| formula | space group | case | theory | remark | result | expt. |
|---|---|---|---|---|---|---|
| ZrPt5As | P4/mmm | V_Zr^0 defect, 28-atom simulation cell | PBEsol | - | mean density of states in a window of roughly ±0.4 eV centred on EF 0.278 states/eV per atom | - |
| Ba2Ga3Si | Fmmm | - | r2SCAN+SOC | - | mean density of states in a window of roughly ±0.4 eV centred on EF 0.422 states/eV per atom | - |
| PuCl3 | P63/m | (0001) surface, 6.2 Å film | PBEsol | doubtful | work function φ 5.1 eV | - |
| Ti4Ru2NiAl9 | P4mm | Hf_Ti defect (site 4 of 4), site fraction 1/8 | r2SCAN+rVV10 | - | mean density of states in a window of roughly ±0.4 eV centred on EF 0.614 states/eV per atom | - |
| Ti2NbGe6 | C222 | (001) surface, 13.5 Å film | HSEsol | - | work function φ 4.2 eV | - |
| CsNaHgTe2 | I-4m2 | - | HSE06 | - | calculated largest energy gap near the Fermi level 1.147 eV; calculated energy gap between occupied and unoccupied states 1.147 eV | - |
| isoferroplatinum (FePt3) | - | - | HSE06 | - | net magnetic moment μ 1.3 Bohr magnetons per atom | Fe0.25Pt0.75 (alloy, Fm-3m): saturation moment per atom 0.94 μB (4.2 K, magnetization) |
| alpha-gallium fluoride | - | - | HSE06 | - | calculated min. direct gap 7.510 eV | band gap 9.8 eV |
| LaCo4Al | P-6m2 | - | r2SCAN+rVV10 | - | mean density of states in a window of roughly ±0.4 eV centred on EF 0.897 states/eV per atom; spin polarization around the Fermi energy -52.31 %; maximum site-projected spin moment 1.820 μ_B | - |
| TaNbSi | Fmmm | (110) surface, 4.4 Å film | PET-MAD-S 1.6 (machine-learned potential) | - | surface formation energy 2.5 J/m2 | - |
| Al4C2SSe | I-4 | - | r²SCAN | - | a-axis lattice constant 5.099 Å; c 9.740 Å | - |
| HgZn2Se3 | Cc | As substituting for Se (site 2 of 3), 1 in 18 | PBEsol | - | substitution energy 1.7 eV | - |